Within HSE, K₅AgO₂Po in P4/mmm is found to have a calculated minimum direct band gap of 2.466 eV. K₂TiO₃ in Imm2 was studied in revM06, where its calculated minimum direct band gap equals 7.066 eV. 4H-SnS2 in P63mc (-2.4% uniaxial strain along [11-20]) was studied in HSEsol, where its calculated minimum direct band gap equals 2.295 eV. When unstrained SnS2 (P-3m1) is measured, the smallest direct gap is 2.88 eV (optical measurement). HfSn₂Se₆ in C2/m (same cell size and shape as TiSn₂Se₆) was studied in r²SCAN, where its calculated minimum direct band gap equals 0.816 eV. Within r²SCAN, FeSeS in Pmn2₁ ([010]–[001] shear strain: +0.75%) is found to have a calculated minimum direct band gap of 1.363 eV. Ruddlesden-Popper Sr₂TiO₄ ((110) biaxial strain, ε_∥ = +1.5%, ε_⊥ = 0) was studied in DSH, where its calculated minimum direct band gap equals 4.876 eV. Within r²SCAN, marcasite FeTe₂ is found to have a calculated minimum direct band gap of 0.872 eV. Within HISS, TiSiO₄ in I4₁/a (same cell size and shape as ZrSiO₄) is found to have a calculated minimum direct band gap of 4.613 eV. Within LDA, wurtzite BeO in P6₃mc is found to have a calculated minimum direct band gap of 7.547 eV. As measured, it has a band gap of 10.6 eV (wurtzite). Hg3CdS2Se2 in Cmm2 was studied in HSE, where its calculated minimum direct band gap equals 0.467 eV and its harmonic mean of the directional hole effective masses equals 0.122 m_e. Within EV93, CdAl₂SeTe₃ in P1 (+1.5% axial strain in the [010] direction) is found to have a calculated minimum direct band gap of 2.127 eV. Within HSE, AgHg₂InS₄ in I-42m is found to have a calculated minimum direct band gap of 0.902 eV. Within GGA-PBEsol, AgRbBi₂S₄ in C2 is found to have a calculated minimum direct band gap of 1.012 eV. Within PBEsol+U, ZnCdSn₃O₈ in Cm ([010] axis strained by +1.5%, remaining dimensions unchanged) is found to have a calculated minimum direct band gap of 1.323 eV. Ga₅P₃As₂ in I-4m2 (same cell size and shape as In₅P₃As₂) was studied in HSE, where its calculated minimum direct band gap equals 0.207 eV. Experimentally, GaP0.6As0.4 (alloy, F-43m) has a smallest direct gap of 2.16 eV (polycrystal, 1e+17 carriers per cm³, 300 K, electroreflectance). Al₂PSb in R3m was studied in HSE, where its calculated minimum direct band gap equals 1.211 eV. Li₂BaAsP in I4mm was studied in M11, where its calculated minimum direct band gap equals 5.193 eV. Within HISS+SOC, Cd₂Zn₂SSe₃ in R3m is found to have a calculated minimum direct band gap of 1.906 eV and a harmonic mean of the directional hole effective masses of 0.353 m_e. Rb₂PdS₂ in Immm (same cell size and shape as K₂PdS₂) was studied in GGA-PBEsol, where its calculated minimum direct band gap equals 1.645 eV. Ba₂LiO₂Br in R-3m was studied in AM05, where its calculated minimum direct band gap equals 3.579 eV. Within r²SCAN, RbLaIn₂Cl₆ in R3 is found to have a calculated minimum direct band gap of 3.700 eV. Pb₂CdSnSe₄ in R3m was studied in PBE0+SOC, where its calculated minimum direct band gap equals 0.826 eV. LiBaSb in P6₃/mmc was studied in MN15, where its calculated minimum direct band gap equals 2.344 eV. Within TPSSh, Al₂AsBi in C222 (same cell size and shape as Al₂AsSb) is found to have a calculated minimum direct band gap of 1.283 eV. Within HSE, RbAgPbF₆ in P312 (same cell size and shape as CsAgPbF₆) is found to have a calculated minimum direct band gap of 3.484 eV. Ba₃SrNb₂O₉ in P-3m1 ([11-20] axis strained by +3%, remaining dimensions unchanged) was studied in GW (G₀W₀@HSE06), where its calculated minimum direct band gap equals 4.971 eV. Within r²SCAN, Ba₅AsP₇ in Cm is found to have a calculated minimum direct band gap of 1.299 eV. Ruddlesden–Popper Sr3Ti2O7 in I4/mmm was studied in optB86b-vdW+U, where its calculated minimum direct band gap equals 2.654 eV. Within HSE, Sr4Ti3O10 in I4/mmm (-0.8% biaxial strain in the (110) plane) is found to have a calculated minimum direct band gap of 3.657 eV. Within GGA-PBEsol, CsRbCl₂ in P4/mmm is found to have a calculated minimum direct band gap of 5.097 eV. Within MS-PBEl, Na2InGaS4 in I-4 is found to have a calculated minimum direct band gap of 2.806 eV. chalcopyrite CuBSe₂ (under biaxial strain of +1.5% in the (001) plane) was studied in HSE, where its calculated minimum direct band gap equals 2.313 eV.